{"formula": "Zr5CrSb2", "sg": "I4/mcm", "case": "(310) facet", "xc": "r2SCAN meta-GGA", "surface energy [J/m²]": 1.45}
{"formula": "V2O3(OH)2", "sg": "C2/m", "xc": "r2SCAN+rVV10", "density [g/cm³]": 3.62, "energy above competing phases [meV/atom]": 50, "cohesive energy [eV/atom]": 5.29}
{"formula": "scheelite-type BaMoO4", "sg": "I41/a", "xc": "HSE06 hybrid DFT", "calculated band gap [eV]": 5.59, "measured": "band gap = 4.43 eV (Urbach fit of absorption edge)"}
{"formula": "Bi3AlO6", "sg": "Cmc21", "xc": "HSE06 with spin-orbit coupling where it matters, over all directions", "electron effective mass [electron masses]": 1.51}